Computed values

Within PBE+D3(BJ), Zn2PCl (space group P3m1, No. 156) is found to have an E_f of -0.45 eV atom⁻¹.
Within PBEsol, MgCuF4 (space group Cmmm, No. 65) is found to have an E_f of -2.49 eV atom⁻¹.
NbP (space group I41md) was studied in PBEsol, where its lattice parameter along the a axis equals 3.318 Å, its c equals 11.29 Å, its volumetric mass density equals 6.620 g/cc, its mean distance to the closest neighbouring atom equals 2.517 Å and its shortest Nb–X distance (X any atom) equals 2.517 Å. Experiment gives it a = 3.325, c = 11.38 Å (NbP type, room-temperature phase) and a density of 6.54 g/cm³ (β, X-ray).
clausthalite (lead selenide) was studied in PBEsol (remark: without LO-TO splitting), where its ω_max(Γ) equals 51 1/cm. Experimentally, PbSe (Fm-3m) has a zone-centre TO phonon of 44 cm⁻¹ (300 K).
Within PBE, fcc titanium is found to have a volumetric mass density of 4.573 g/cc, a mean distance to the closest neighbouring atom of 2.908 Å, a lattice parameter along the a axis of 4.112 Å and an average of the 12 shortest interatomic distances from the Ti site of 2.908 Å. Measurements on Ti (fcc, Fm-3m) find a = 4.02 Å (film, nanostructure, nanocrystalline, initial growth stage, ion-beam sputtered). Measurements on Ti (hcp, P63/mmc) find a density of 4.49 g/cm³.
Within PBE, SnPbGe2Si16 (space group Pm, No. 6) is found to have a mean atomic volume of 22.2 Å^3/atom.
Ge2SSe (space group P21/m) (+1.5% shear strain between [100] and [010]) was studied in LDA, where its electron band mass equals 0.18 m_0.
Within MACE-MPA-0 (machine-learned potential), Fe7Ni (space group Cmmm, No. 65) is found to have a compression modulus of 187 GPa.
RbLuSeTe (space group Pmm2, No. 25) was studied in PBE (remark: doubtful), where its directional harmonic mean hole mass ⟨1/m_h*⟩⁻¹ equals 0.921 m_0.
Within MS2, BaSrZr2O6 (space group P4/mmm, No. 123) (remark: doubtful: it includes the strain energy of another functional's geometry) is found to have an E_f of -3.38 eV atom⁻¹.
Pt5PdGe2Si (space group Amm2, No. 38) was studied in PBEsol, where its lattice parameter along the a axis equals 3.561 Å, its lattice constant b equals 11.41 Å, its c equals 6.582 Å, its volumetric mass density equals 15.59 g/cc and its mean distance to the closest neighbouring atom equals 2.489 Å.
Within r²SCAN, PtAgCuNi (space group Pmmm) (on the lattice of PtAgCuAl) is found to have a magnetic moment per atom of 0.18 Bohr magnetons per atom.
HfCoNiSi2 (space group I-4m2, No. 119) was studied in PBEsol, where its magnetic moment per atom equals 0.09 Bohr magnetons per atom.
Within PET-OMat-S (machine-learned potential), WCr3Al2C2 (space group P3m1, No. 156) is found to have an E_f of -0.16 eV atom⁻¹.
Sn3N4 (space group I-43d) was studied in PBEsol+D3, where its mean atomic volume equals 14.3 Å^3/atom.
Within PBEsol, Mn3Sn (space group P63/mmc) (spins alternating (0001) planes) is found to have a N(E) within ~0.2 eV of E_F of 0.681 states/eV per atom, a highest spin magnetic moment among all atomic sites of 1.866 μ_B and an energy referenced to the solution from a ferromagnetic initial guess of -42.12 meV per Mn atom. Experiment gives Mn3Sn (P63/mmc) an ordered moment of 3 μB (for Mn, by neutron diffraction).
ordered Na0.75Li0.25S (space group P-3m1, No. 164) (-2.4% biaxial strain in the (0001) plane) was studied in PET-MAD-S 1.6+D3(BJ) (machine-learned potential), where its elastic strain energy equals 6.757 meV atom⁻¹ and its average of the two in-plane principal stresses (tension taken as positive) equals -2.374 GPa.
Mg2SnSiN4 (space group Ama2, No. 40) was studied in LDA, where its E_f equals -0.95 eV atom⁻¹.
Within LDA, InScZnO4 (space group R3m, No. 160) (at 4 GPa) is found to have a directional harmonic mean hole mass ⟨1/m_h*⟩⁻¹ of 1.842 m_0.
Na5AgF6 (space group P2/m) was studied in PET-MAD-S 1.6 (machine-learned potential), where its compression modulus equals 55 GPa.
Na2KVF6 (space group Fm-3m, No. 225) was studied in RPBE, where its N(E) within ~0.2 eV of E_F equals 0.752 states/eV per atom, its spin polarization ratio near the Fermi energy equals 100 % and its highest spin magnetic moment among all atomic sites equals 1.861 μ_B.
Within GFN1-xTB (tight binding), ordered Sn0.4Ge0.3Si0.3 (space group Imm2, No. 44) (-0.75% uniaxial strain along [001]) is found to have an elastic strain energy of 0.242 meV atom⁻¹ and a σ_uniaxial (tensile > 0) of -0.341 GPa.
Within PBE, Ti3V3Al2C4 (space group P3m1, No. 156) is found to have an E_f of -0.68 eV atom⁻¹.
Within GFN1-xTB (tight binding), GeSi2N4 (space group Imma, No. 74) (-0.8% biaxial strain in the (001) plane) is found to have a directional harmonic mean hole mass ⟨1/m_h*⟩⁻¹ of 1.394 m_0, an elastic strain energy of 1.647 meV atom⁻¹ and an average of the two in-plane principal stresses (tension taken as positive) of -3.567 GPa.